DFT results

When rhombohedral WCoMn<sub>2</sub>O<sub>6</sub> [R3] is calculated with PBE+U, the magnetization M is 0.70 μB/atom.

We ran LAK on awaruite (FeNi<sub>3</sub>) (+3% (001) biaxial strain) and found that its magnetization M is 1.40 μB/atom. Experiment gives unstrained FeNi3 (Pm-3m) a saturation moment per atom of 1.183 μB (magnetic induction).